{"formula": "InMo3O9", "sg": "#183", "case": "uniaxial strain ∥ [0001]: +1.2%", "xc": "r2SCAN-L", "density of states within about 0.4 eV of the Fermi level [states/eV per atom]": 0.223, "spin polarisation near the Fermi level [%]": 58.70, "largest spin moment on one atom [μB]": 0.316}
{"formula": "Zn2Ag2Sr3P4", "sg": "#164", "case": "biaxially strained by -1.2% in the (10-10) plane", "xc": "r2SCAN", "density of states within about 0.4 eV of the Fermi level [states/eV per atom]": 0.061, "energy relative to the unstrained cell [meV/atom]": 2.770, "mean in-plane stress, positive in tension [GPa]": -1.600}
{"formula": "Mo8Nb2Ta", "sg": "#12", "case": "biaxially strained by +2% in the (001) plane", "xc": "r2SCAN+SOC", "density of states within about 0.4 eV of the Fermi level [states/eV per atom]": 0.505}
{"formula": "Pt12MnTi3", "sg": "#229", "case": "constrained to the MnCr3Pt12 lattice", "xc": "PBEsol", "density of states within about 0.4 eV of the Fermi level [states/eV per atom]": 0.484, "spin polarisation near the Fermi level [%]": 13.19, "shear modulus (Hill average) [GPa]": 128.7, "Young's modulus (Hill average) [GPa]": 336.4, "elastic constant C11 [GPa]": 411.0, "elastic constant C12 [GPa]": 231.4}
{"formula": "IrCo2Ni2Si10", "sg": "R3m", "case": "at 3 GPa", "xc": "r2SCAN", "density of states within about 0.4 eV of the Fermi level [states/eV per atom]": 0.207}
{"formula": "CaMn2P2", "sg": "I4/mmm", "case": "spins ferromagnetic", "xc": "r2SCAN", "density of states within about 0.4 eV of the Fermi level [states/eV per atom]": 0.661, "spin polarisation near the Fermi level [%]": 6.33, "largest spin moment on one atom [μB]": 2.574, "experiment": "CaMn2P2 (P-3m1): ordered moment 4.2 μB (for Mn, give or take 0.5, at a low temperature, by neutron diffraction, on a single crystal)"}
{"formula": "AlTa2HfC4", "sg": "#1", "case": "P1-ordered, unlike-pair fraction 50%", "xc": "optB88-vdW", "density of states within about 0.4 eV of the Fermi level [states/eV per atom]": 0.187}
{"formula": "Ga5Tl3C6", "sg": "#6", "xc": "PBEsol", "density of states within about 0.4 eV of the Fermi level [states/eV per atom]": 0.153}
{"formula": "FeScSb", "sg": "#186", "case": "treated as non-magnetic", "xc": "r2SCAN", "density of states within about 0.4 eV of the Fermi level [states/eV per atom]": 0.914}
{"formula": "W2C", "sg": "#62", "xc": "PBEsol", "density of states within about 0.4 eV of the Fermi level [states/eV per atom]": 0.457}
{"formula": "CoAuCuBi3", "sg": "P-3m1", "case": "at 6 GPa", "xc": "r2SCAN", "density of states within about 0.4 eV of the Fermi level [states/eV per atom]": 0.549}
{"formula": "Y4IrTe3", "sg": "Cmmm", "case": "Imma order", "xc": "r2SCAN", "remark": "doubtful: a label or description may not fit the structure that was computed", "density of states within about 0.4 eV of the Fermi level [states/eV per atom]": 0.618, "energy relative to the Cmmm order [meV/atom]": -0.001}
{"formula": "Pd3Te8", "sg": "#148", "xc": "r2SCAN", "density of states within about 0.4 eV of the Fermi level [states/eV per atom]": 0.512}
{"formula": "Nb2ZrSi2C5", "sg": "#156", "case": "P3m1-ordered, unlike-pair fraction 20%", "xc": "r2SCAN", "density of states within about 0.4 eV of the Fermi level [states/eV per atom]": 0.272}
{"formula": "Hf4Nb3C6", "sg": "R-3m", "xc": "PBEsol", "density of states within about 0.4 eV of the Fermi level [states/eV per atom]": 0.389}
{"formula": "RuTiSi", "sg": "#62", "case": "(001) plane strained biaxially by -4.5%, remaining dimensions unchanged", "xc": "r2SCAN", "density of states within about 0.4 eV of the Fermi level [states/eV per atom]": 0.449, "energy relative to the unstrained cell [meV/atom]": 81.36, "mean in-plane stress, positive in tension [GPa]": -22.55}
{"formula": "4Hb-TaS2", "sg": "P63/mmc", "case": "+3% uniaxial strain along [1-100], other dimensions held", "xc": "rMGGAC", "density of states within about 0.4 eV of the Fermi level [states/eV per atom]": 0.528}
{"formula": "In5Au3Ag3Sn", "sg": "#156", "xc": "PBEsol", "remark": "doubtful", "density of states within about 0.4 eV of the Fermi level [states/eV per atom]": 0.407}
{"formula": "GaMoHf4", "sg": "#124", "xc": "HSE06", "density of states within about 0.4 eV of the Fermi level [states/eV per atom]": 0.708}
{"formula": "Hf3V2O10", "sg": "R-3m", "xc": "PBEsol", "density of states within about 0.4 eV of the Fermi level [states/eV per atom]": 0.305, "spin polarisation near the Fermi level [%]": 99.94, "largest spin moment on one atom [μB]": 1.070}
{"formula": "SmLiS2", "sg": "#166", "xc": "r2SCAN", "density of states within about 0.4 eV of the Fermi level [states/eV per atom]": 0.567, "spin polarisation near the Fermi level [%]": 98.08, "largest spin moment on one atom [μB]": 4.963}
{"formula": "Ir3Ru3ZrHf2Sc3", "sg": "#44", "case": "biaxially strained by -1.5% in the (010) plane", "xc": "PBEsol", "density of states within about 0.4 eV of the Fermi level [states/eV per atom]": 0.320, "energy relative to the unstrained cell [meV/atom]": 8.027, "mean in-plane stress, positive in tension [GPa]": -5.382}
{"formula": "MnV3Se8", "sg": "#166", "xc": "OFR2", "remark": "not the ground state", "density of states within about 0.4 eV of the Fermi level [states/eV per atom]": 0.484, "spin polarisation near the Fermi level [%]": 68.89, "largest spin moment on one atom [μB]": 3.133}
{"formula": "TiVMn2S8", "sg": "P1", "xc": "rVV10", "density of states within about 0.4 eV of the Fermi level [states/eV per atom]": 0.434, "spin polarisation near the Fermi level [%]": -24.13, "largest spin moment on one atom [μB]": 2.713, "energy relative to the P-1 order with 67% unlike pairs [meV/atom]": -6.675}
{"formula": "GaAlCu3NiHf2", "sg": "#156", "case": "at a pressure of 7.5 GPa", "xc": "vdW-DF3-opt2", "density of states within about 0.4 eV of the Fermi level [states/eV per atom]": 0.423}
{"formula": "InNi5", "sg": "#65", "case": "alternating spin-up and spin-down (100) planes", "xc": "PBEsol", "remark": "doubtful", "density of states within about 0.4 eV of the Fermi level [states/eV per atom]": 1.653, "largest spin moment on one atom [μB]": 0.000, "spin polarisation near the Fermi level [%]": -29.46}
{"formula": "Rh2SrBa3O9", "sg": "#164", "case": "at a pressure of 6 GPa", "xc": "r2SCAN", "density of states within about 0.4 eV of the Fermi level [states/eV per atom]": 0.303, "spin polarisation near the Fermi level [%]": -90.12, "largest spin moment on one atom [μB]": 1.116}
{"formula": "Pd9Fe2Mg", "sg": "#123", "xc": "PBEsol", "density of states within about 0.4 eV of the Fermi level [states/eV per atom]": 0.872, "spin polarisation near the Fermi level [%]": -23.06, "largest spin moment on one atom [μB]": 3.267}
{"formula": "Y3LaSi4", "sg": "#6", "case": "Amm2-ordered, unlike-pair fraction 39%", "xc": "PBEsol", "density of states within about 0.4 eV of the Fermi level [states/eV per atom]": 0.592}
{"formula": "PbInAu4Ag2Mg4", "sg": "#10", "xc": "LDA", "density of states within about 0.4 eV of the Fermi level [states/eV per atom]": 0.285}
{"formula": "Sn2ZnHgSb4", "sg": "#39", "xc": "PBEsol", "density of states within about 0.4 eV of the Fermi level [states/eV per atom]": 0.149, "energy relative to the I-4 order [meV/atom]": 14.51}
{"formula": "Sn2Hg2AsSb3", "sg": "#8", "xc": "r2SCAN", "density of states within about 0.4 eV of the Fermi level [states/eV per atom]": 0.138, "energy relative to the C2 order [meV/atom]": 27.99}